SmPd3B (Pm-3m): calculated and measured properties

### Lattice constant a
| source | value | notes |
|---|---|---|
| GGA-PBEsol | 4.299 Å | calculated |
| measured | 4.156 Å | diffraction |

### Volume
| source | value | notes |
|---|---|---|
| GGA-PBEsol | 15.89 Å³/atom | calculated |
| SevenNet-l3i5 (machine-learned potential) | 16.58 Å³/atom | calculated |
| r²SCAN | 16.43 Å³/atom | calculated |
| measured | 14.36 Å³/atom | diffraction |